[HSE06] In₅AsSb₄ (Cm, no. 8), neutral indium antisite on the antimony site (site 3 of 4), 30-site supercell: calculated energy gap between occupied and unoccupied states = 0.000 eV
[r2SCAN] Nb₆MnAl (Pm3̄, no. 200), cobalt dopant on a manganese site, 1/4 substitution: electronic density of states near the Fermi level (within about 0.4 eV) = 0.730 states/eV per atom
[SevenNet-l3i5+D3(BJ) (machine-learned potential)] Cu₄LaSb₃O₄S₂Se₂ (I4mm, no. 107): highest phonon frequency at q = 0 for the cell used in the calculation = 529.7 1/cm, mixing energy relative to Cu₂Sb₂O₂SSe and Cu₂La₂O₂SSe in the P4mm structure = -25.68 meV atom⁻¹
[SOGGA] AlN, vanadium dopant on an aluminum site, 1/36 substitution (remark: doubtful: it includes the strain energy of another functional's geometry): energy of substitution = 2.60 eV
[r2SCAN+rVV10] hexagonal MnCoGe (P63/mmc): electronic density of states near the Fermi level (within about 0.4 eV) = 0.470 states/eV per atom, spin polarization near the Fermi level = -7.94 %, maximum spin magnetic moment on a single atom = 3.633 Bohr magnetons [measured: ordered moment = 2.4 μB (hexagonal Ni2In-type, for Mn, NMR)]
[r2SCAN] Co (P6/mmm, no. 191), (101̄1) slab, film 9.8 angstroms in thickness: electronic density of states near the Fermi level (within about 0.2 eV) = 0.848 states/eV per atom, spin polarization near the Fermi level = -71.31 %, maximum spin magnetic moment on a single atom = 2.010 Bohr magnetons
[PBEsol] PrTeCl (P4/nmm, no. 129), selenium dopant on a chlorine site, doped with 25% selenium: cell length a = 4.416 angstrom, cell length c = 8.074 angstrom, avg. dopant–NN distance (8 neighbors) = 3.006 angstrom, relative variation of the volume per atom = 0.201 %
[WC] Au₃TaSe₃S (R3m, no. 160) (remark: doubtful: it includes the strain energy of another functional's geometry): enthalpy of formation = -0.30 eV atom⁻¹
[optPBE-vdW] MnAu₂Zn (Fm3̄m, no. 225), (110) slab, film 8.9 angstroms in thickness: magnetic moment per atom = 1.04 Bohr magnetons per atom
[optB88-vdW] Li4SSe (P4/mmm), neutral Se-on-S antisite, 48-atom cell, from the pure elements (remark: doubtful: it includes the strain energy of another functional's geometry): defect formation energy = 0.54 eV
[HSE06] Mg₂Cd₂ZnS₅ (Cm, no. 8): closest atom–atom distance = 2.356 angstrom
[SevenNet-l3i5 (machine-learned potential)] NaInP (P1̄, no. 2): Hill shear modulus = 12.66 GPa, Young's modulus (Voigt–Reuss–Hill average) = 32.80 GPa, Poisson's ratio (Voigt–Reuss–Hill average) = 0.296, aggregate compressional wave velocity V_P = 3.485 km s⁻¹, transverse sound velocity v_t of the polycrystalline aggregate = 1.877 km s⁻¹, Debye temperature derived from elastic moduli = 210.6 K
[MACE-MPA-0 (machine-learned potential)] Mn₃Sn₂ (R3̄m, no. 166) (remark: not the ground state): K_0 = 50 GPa
[PBEsol+D3(BJ)] Au₂C₃S₃ (P1̄, no. 2) (remark: doubtful: it includes the strain energy of another functional's geometry): enthalpy of formation = 0.20 eV atom⁻¹
[DD-r2SCANH] Sr₂TeBr₂ (P3̄m1, no. 164): calculated maximum bandgap in the neighbourhood of the Fermi energy = 4.565 eV, calculated energy gap between occupied and unoccupied states = 4.565 eV
[SevenNet-l3i5 (machine-learned potential)] Hf₂TiGe₂ (P4/mbm, no. 127) (remark: without LO-TO splitting): highest Γ-point phonon frequency = 260 1/cm
[PET-MAD-S 1.6 (machine-learned potential)] MgSc₇Rh₂Ag₆ (I4mm, no. 107): average volume per atom = 18.8 Å3/atom
[PBEsol] AgAlGeS4 (I-4), neutral Ge vacancy, 35-atom cell: calculated maximum bandgap in the neighbourhood of the Fermi energy = 1.836 eV, calculated energy gap between occupied and unoccupied states = 1.836 eV
[HSE06] MgO₂ (Pa3̄, no. 205), boron dopant on an oxygen site, 1/32 substitution (remark: doubtful: the run may have ended in a false, metastable or unconverged electronic or spin state): calculated maximum bandgap in the neighbourhood of the Fermi energy = 3.372 eV, calculated energy gap between occupied and unoccupied states = 0.000 eV, maximum spin magnetic moment on a single atom = 0.137 Bohr magnetons [measured: MgO2 (Pa-3): optical gap = 4.41 eV (nanostructure, UV-Vis absorption)]
[LDA] Sn3S4Se2 (C2/m), sheet, 2 layers: CBM depth below vacuum = 5.38 eV
[HSE06] RuZn₃, (100) thin film, ≈7 Å thick, Zn → Cd substitution at the outermost Zn sites: magnetic moment per atom = 0.20 Bohr magnetons per atom
[r2SCAN] CoPdP (P4/nmm, no. 129), (100) slab, film 5.3 angstroms in thickness: calculated VBM–CBM gap = 0.00 eV
[r2SCAN] pyrite-type SnO2 (Pa-3), Mg substituting for Sn, 1 in 16: total spin moment m_s of the cell = 2 Bohr magnetons, maximum spin magnetic moment on a single atom = 0.217 Bohr magnetons
[HSE06] WCo5Al4 (P4/mmm), (110) surface, 7.8 Å film: work function = 4.69 eV